DFT results

SrLaMnAlO6 [F-43m]
functional: DFT-PBEsol
mean surface energy of the equilibrium morphology: 1.51 J/m^2
ECS flatness: 1
elongation of the equilibrium crystal habit: 1
sphericity Ψ of the equilibrium particle shape: 0.98
energy of formation for a particle 5 nanometres in size: -2.759 eV per atom

Hf8Zr8C12F9 [P-3m1]
functional: DFT-PBEsol
ΔEf: -1.78 eV per atom

(100) cation-ordered orthorhombic zinc titanium nitride surface
functional: DFT-r2SCAN
remark: on (100), with the saddle 1.44 eV below the gas
ΔE‡_diss from NH3(g) (r²SCAN): 0.00 eV

Co-Ta-Ga compound Co2TaGa [Fm-3m]
functional: DFT-r2SCAN
volumetric mass density: 11.87 g/cm^3
signed distance to the hull of all other phases (positive above): -112 meV atom⁻¹
cohesion energy: 5.40 eV per atom
DOS(EF): 0.18 per eV per atom

BaLuGaO4 (barium lutetium gallium oxide) [Pnma]
functional: DFT-r2SCAN
high-frequency dielectric constant ε∞ (r2SCAN): 3.37

La2TiWO7Cl2 [P42/m]
functional: DFT-HSE06
calculated band gap: 3.55 eV

Zr5N6 (zirconium nitride) [C2/m]
functional: DFT-r2SCAN
K0: 221 GPa

Li2CdSiTe4 [I-4], start: r²SCAN
functional: GW (G0W0@r2SCAN)
calculated band gap: 2.97 eV

K3AgSe (potassium silver selenide) [Pnma]
functional: r2SCAN+rVV10
magnetic moment: 0.00 μB per atom

ThAl4C4 (thorium aluminum carbide) [P-3m1]
functional: DFT-r2SCAN
shear modulus μ: 112 GPa
Young's modulus of elasticity: 271 GPa

Mg5Ta4O15 [P1]
functional: DFT-r2SCAN
K0: 169 GPa

Ge2ClF3 [P213]
functional: DFT-r2SCAN
volumetric mass density: 3.67 g/cm^3
signed distance to the hull of all other phases (positive above): 36 meV atom⁻¹
cohesion energy: 3.78 eV per atom

Sr2InRuO6 [R-3]
functional: DFT-r2SCAN
largest site-resolved magnetic moment: 1.59 μ_B
saturation magnetisation μ_0M_s: 0.00 T
energy change from FM to the most stable non-FM ordering: -18 meV per magnetic atom

Ni3SnSb [P-6m2]
functional: DFT-r2SCAN
ΔEf: -0.15 eV per atom

La-Mg-Ni-Al compound La3Mg3Ni2Al [P-62m]
functional: DFT-PBEsol
volumetric mass density: 5.19 g/cm^3
DOS(EF): 0.61 per eV per atom

CeSbSe [P4/nmm]
functional: DFT-r2SCAN
ΔEf: -1.62 eV per atom

Cu2WTe4 [Pban]
functional: r2SCAN+rVV10
ΔEf: -0.05 eV per atom

(21-30) CaCu5-type lanthanum pentanickel surface
functional: DFT-r2SCAN
surface energy per unit area: 1.91 J/m^2

Be5Ge2Si3N10 [P21]
functional: DFT-r2SCAN
K0: 230 GPa

Zr8AuAl2Pb4N4 [Pm]
functional: DFT-PBEsol
average volume per atom: 18.8 Å³ per atom

Co6Pt18BP3 [Pmmm]
functional: DFT-r2SCAN
magnetic moment: 0.60 μB per atom

vanadium(II) fluoride [Pnma]
functional: DFT-r2SCAN
magnetic moment: 0.00 μB per atom

silicon diselenide [Fdd2]
functional: r2SCAN+D4
average volume per atom: 27.7 Å³ per atom
measured: SiSe2 (Ibam): volume = 28.28 Å³/atom (diffraction)

Ti2W2AlC3 (titanium tungsten aluminum carbide) [R-3m], neutral point defect v_Al
functional: DFT-r2SCAN
change in total cell magnetization due to one vacancy: 0.00 μ_B

Pd16BeBi7 [P-1]
functional: DFT-r2SCAN
ΔEf: -0.23 eV per atom

Na8Ta2WSe12 (sodium tantalum tungsten selenide) [Cc]
functional: r2SCAN+rVV10
magnetic moment: 0.00 μB per atom

TiSi8N12 [P21/m], (100) surface
functional: DFT-r2SCAN
surface energy per unit area: 2.37 J/m^2

Be2GeSiN4 [I-4], (112) surface
functional: DFT-r2SCAN
remark: may be polar
surface energy per unit area: 3.07 J/m^2

Pb2SeI2 [R-3m]
functional: HSE06+D3
calculated band gap: 1.75 eV

CsNaLu2Te4 (cesium sodium lutetium telluride) [R-3m]
functional: r2SCAN+rVV10
ΔEf: -1.53 eV per atom

gamma-manganese dioxide [C2/m]
functional: r2SCAN+U
volumetric mass density: 4.97 g/cm^3
signed distance to the hull of all other phases (positive above): -68 meV atom⁻¹
measured: MnO2 (pyrolusite, P42/mnm): density = 5.026 g/cm³ (specific gravity)

ordered Hg0.75Zn0.25S [I-42m]
functional: DFT-HSE06
ΔEf: -0.42 eV per atom